First-principles data

| formula | space group | system | method | remark | result | experiment |
|---|---|---|---|---|---|---|
| monoclinic Ga5InP3Sb3 | Pm, monoclinic | - | MS2 | - | computed band gap 0.50 eV | - |
| hexagonal NaBa3N (sodium barium nitride) | P6_3/mmc, hexagonal | (11-20) slab, film thickness 16.7 Å | DFT (PBEsol) | - | electron work function 2.54 eV | - |
| Ti4CrWN6 | C2/m | - | PET-OMat-S (machine-learned potential) | - | compression modulus 259 GPa | - |
| 1T-tantalum disulfide | - | two-dimensional structure, 1L | optB88-vdW | - | cleaving energy 0.49 J m⁻² | - |
| cubic germanium telluride(100) slab | - | film thickness 12.0 Å | DFT (PBE) | - | valence band maximum below the vacuum level 4.07 eV | - |
| tetragonal ZnCu2GeTe4 | I-4, tetragonal | Li-on-Zn substitution (LiZn), on 1 of 5 sublattice sites | DFT-LDA | doubtful: it includes the strain energy of another functional's geometry | substitutional energy -0.64 eV | - |
| rock-salt tin monophosphide | - | Si-on-P substitution (SiP), on 1 of 16 sublattice sites | DFT (PBE) | doubtful: it includes the strain energy of another functional's geometry | substitutional energy 0.74 eV | - |
| trigonal CoNi2Al3 intermetallic | P-3m1, trigonal | - | r2SCAN meta-GGA | - | electronic DOS in a window of about ±0.4 eV centered on the Fermi energy 0.569 states/eV per atom | - |
| orthorhombic Ga3InN2As2 | Fmm2, orthorhombic | - | PET-OMat-S (machine-learned potential) | - | V/N 18.3 Å3/atom | - |
| IrCuAl4 | I422 | (100) surface, 6.1 Å film | DFT-LDA | doubtful: it includes the strain energy of another functional's geometry | E_surf 1.75 J m⁻² | - |
| monoclinic Ge3Si3N8 | Pm, monoclinic | B-on-Si substitution (BSi) (site 1 of 3), on 1 of 6 sublattice sites | DFT (PBEsol) | - | cell length a 7.772 Å; cell length b 2.967 Å; lattice parameter c 7.770 Å; mean distance between the dopant and its 4 nearest neighbours 1.631 Å; per-atom volume change ΔV/V0 -2.275 % | - |
| beta-magnesium pyrophosphate(110) slab | C2/m, monoclinic | film thickness 15.0 Å | HSE06@PBE | - | computed band gap 6.83 eV | - |
| AsP | R3m | (11-20) surface, 5.4 Å film | SevenNet-l3i5 (machine-learned potential) | - | E_surf 0.55 J m⁻² | - |
| wolframite-type nickel tungstate(001) slab | - | film thickness 5.0 Å | DFT (PBE) | - | magnetization M 0.33 μ_B/atom | - |
| tetragonal GeSi2C2Sn(100) slab | I-4m2, tetragonal | film thickness 6.9 Å | DFT (PBEsol) | - | electron work function 4.61 eV | - |
| monoclinic Pt5PdSi3 (platinum palladium silicide) | C2, monoclinic | Co-on-Pd substitution (CoPd), on 1 of 4 sublattice sites | r2SCAN meta-GGA | - | electronic DOS in a window of about ±0.4 eV centered on the Fermi energy 0.298 states/eV per atom | - |
| rhombohedral RbLaS2 (rubidium lanthanum sulfide) | R-3m, rhombohedral | (11-20) slab, film thickness 8.5 Å | HSE06 hybrid DFT | - | computed band gap 3.48 eV | RbLaS2 (R-3m): band gap = 3.84 eV (doped, band edge in photoluminescence excitation) |
| hexagonal yttrium oxysulfide(11-20) slab | - | film thickness 7.5 Å | DFT-LDA | - | conduction band minimum below the vacuum level 2.35 eV | - |
| In2SeS | P-3m1 | - | LDA (VWN) | - | average electron effective mass 0.07 m₀ | - |
| trigonal LiAg2 intermetallic | P-3m1, trigonal | (0001) slab, film thickness 6.8 Å | DFT (PBE) | - | electronic DOS in a window of about ±0.2 eV centered on the Fermi energy 0.319 states/eV per atom | - |
| rock-salt TaC | Fm-3m | (001) surface, 11.1 Å film | PET-OMAD-S (machine-learned potential) | - | E_surf 1.65 J m⁻² | TaC (phase not stated): mean surface energy = 1.29 J/m² (1373 K) |
| wurtzite aluminum nitride(10-10) slab | - | film thickness 10.8 Å | HSE06@PBE | - | conduction band minimum below the vacuum level 2.68 eV | AlN (wurtzite, P63mc): electron affinity = 1.9 eV (298 K) |
| tetragonal TlCsClI(110) slab | P4mm, tetragonal | film thickness 3.4 Å | DFT (PBEsol) | - | E_surf 0.11 J m⁻² | - |
| trigonal ScCuS2 (scandium copper sulfide) | P3m1, trigonal | (11-20) slab, film thickness 7.4 Å | HSEsol | - | computed minimum direct energy gap 2.455 eV | bulk ScCuS2 (P3m1): smallest direct gap = 2.3 eV (optical absorption) |